Calculated properties

## NiAs-type vanadium monosulfide (space group P6₃/mmc), under 10 GPa pressure
DFT-PBEsol results
volume: 12.1 Å³ per atom
lab value: VS (P63/mmc) at ambient pressure: volume = 14.21 Å³/atom (diffraction)

## Al₅Ir₂Ti (space group I4/mmm)
HSE12 results
volume: 14.8 Å³ per atom

## InCsTe (space group Cmcm)
DFT-PBEsol results
volume: 40.9 Å³ per atom

## PtPdTm₂Sb₂ (space group P4̄m2)
DFT-PBEsol results
volume: 23.1 Å³ per atom